Simulation summary

At the r²SCAN level, Th4Co5AlSi14 [I4] shows a volume of 16.8 Å³/atom.
At the r2SCAN+rVV10 level, AgBeGaTe3 [Cc] shows a bulk modulus of 52 GPa.
At the r2SCAN+rVV10 level, MgZnAs2 [Pca21] shows a density of 4.81 g/cm³, an energy above competing phases of 81 meV/atom and a cohesive energy of 2.78 eV/atom.
According to r²SCAN, D022 VAl3 [I4/mmm] has a formation energy of -0.34 eV/atom. Measurements on it find a formation enthalpy of -111 kJ/mol, or -0.288 eV per atom (at 298 K, by calorimetry).
At the a learned potential, on slabs that it relaxed and DFT didn't level, Ta3V14S32 [P-3m1] shows a mean surface energy of the equilibrium shape, from slabs that a learned potential relaxed and DFT didn't of 0.54 J/m², a share of the equilibrium shape on its main form of face, from slabs that a learned potential relaxed and DFT didn't of 31 %, a flatness of the equilibrium shape, from slabs that a learned potential relaxed and DFT didn't of 1.58, an elongation of the equilibrium shape, from slabs that a learned potential relaxed and DFT didn't of 1 and a sphericity of the equilibrium shape, from slabs that a learned potential relaxed and DFT didn't of 0.90.
According to r2SCAN+rVV10, TlAgCdTe2 [Pnma] has a density of 7.58 g/cm³ and a cohesive energy of 2.69 eV/atom.
At the r²SCAN level, a (2 1 0) slab of L21 Ru2NbAl shows a work function of 3.96 eV.
At the r²SCAN level, Cu3WSbSe3 [R3m] shows a volume of 22.8 Å³/atom.
According to r2SCAN+U, KGdZn6Ni12O32 [Cm] has a formation energy of -1.10 eV/atom.
At the r2SCAN+D4 level, Sc3SeS [P4/nmm] shows a density of 3.98 g/cm³, an energy above competing phases of 103 meV/atom and a states at Fermi level of 0.43 per eV per atom.
According to r2SCAN+rVV10, Cd2TaF6 [P-1] has a density of 5.68 g/cm³, an energy above competing phases of 65 meV/atom and a cohesive energy of 4.51 eV/atom.
At the r2SCAN+rVV10 level, LuAcS3 [Pnma] shows a formation energy of -2.48 eV/atom.
According to r²SCAN, Ca2N3 [C2/m] (spin-restricted) has a formation energy of -0.65 eV/atom.
According to r²SCAN, RuIrZn6 [P-3m1] has a volume of 13.5 Å³/atom.
According to r²SCAN, KMn5Ge3 [Cmcm] has a volume of 19.3 Å³/atom.
At the r2SCAN+rVV10 level, KLa3TeSe2 [P4/nmm] shows a formation energy of -1.76 eV/atom.
According to r²SCAN, a dilute Cu dopant in Heusler Co2FeGe has a heat of solution of Cu of 0.21 eV, a heat of solution of Cu at saturation of 0.21 eV, a change of volume by one atom of Cu of -3.8 Å³ and an excess of the heat at saturation over that from the element of 0.00 eV.
At the HSE06 level, KSrPO4 (potassium strontium phosphate) [Pnma] shows a calculated least direct gap of 7.10 eV and a calculated band gap with spin-orbit coupling of 7.10 eV.
At the G0W0@r2SCAN level, BiSc2SbO8 [Imm2] shows a calculated band gap by G0W0 of 2.14 eV.
According to r²SCAN, a (0 0 1) slab of KOH (potassium hydroxide) [P2_1/c] has an ionization energy of 3.94 eV.
At the r²SCAN level, CsCa2La2BiFe2TiO12 [P-1] shows a bulk modulus of 48 GPa.
At the r2SCANh level, Cs2K3Li3BaMgNi2As4S4 [P-1] shows a net magnetic moment of 0.00 μB/atom.
At the r²SCAN level, TaAg6Al2 [I4/mmm] shows a calculated band gap of 0.00 eV.
According to r2SCAN+rVV10, 2H-vanadium diselenide has a barrier to sliding of 1.48 meV/Å² and a barrier to sliding, at the harder gap if there are two of 1.48 meV/Å².